Computed values

| crystal | symmetry | system | method | remark | result | measured |
|---|---|---|---|---|---|---|
| beta-tungsten | - | - | MS-B86bl | - | mean atomic volume 16.0 A^3/atom | volume = 16.42 Å³/atom (diffraction) |
| monoclinic cobalt(II) pyrophosphate | P2<sub>1</sub>/c | neutral Vac<sub>O</sub> center (site 3 of 4), 44 atoms/cell | M05-2X | not the ground state | calculated largest energy gap near the Fermi level 8.111 eV; calculated ε(lowest unoccupied) − ε(highest occupied) 8.111 eV; net magnetic moment of the simulation cell (spin only) 24 μ_B; maximum local spin moment 2.821 μ_B | - |
| orthorhombic Sn<sub>3</sub>SiGe | Imma | - | HSE06 | - | calculated electronic band gap 0.00 eV | - |
| trigonal Al<sub>3</sub>AgTi<sub>2</sub> | P3m1 | (11-20) slab, 4.4 Å slab | PBEsol | - | surface energy per unit area 1.50 J/m^2 | - |
| hexagonal Ni<sub>3</sub>W | P6<sub>3</sub>/mmc | (0001) slab, 4.2 Å slab | MEAM (force field) | - | surface energy per unit area 1.76 J/m^2 | - |
| CdHgZn2Te4 | Cm | (010) surface, 8.8 Å film | HSE06 | - | average nearest-neighbor distance 2.663 Å; vertical distance between the film's topmost and bottommost nuclei 7.408 Å; separation of the closest pair of atoms 2.586 Å | - |
| monoclinic IrK<sub>2</sub>Cl<sub>2</sub>Br<sub>4</sub> | C2/m | (001) slab, 11.7 Å slab | HSE06 | - | maximum local spin moment 0.671 μ_B | - |
| hexagonal VHf<sub>6</sub>Sb<sub>2</sub> | P-62m | - | MACE-MPA-0 (machine-learned potential) | - | polycrystalline shear modulus in the Voigt-Reuss-Hill approximation 45.04 GPa; polycrystalline Young's modulus (Hill) 118.0 GPa; C<sub>11</sub> 153.9 GPa; C<sub>12</sub> 78.88 GPa; C<sub>13</sub> 84.06 GPa; C<sub>33</sub> 129.9 GPa | - |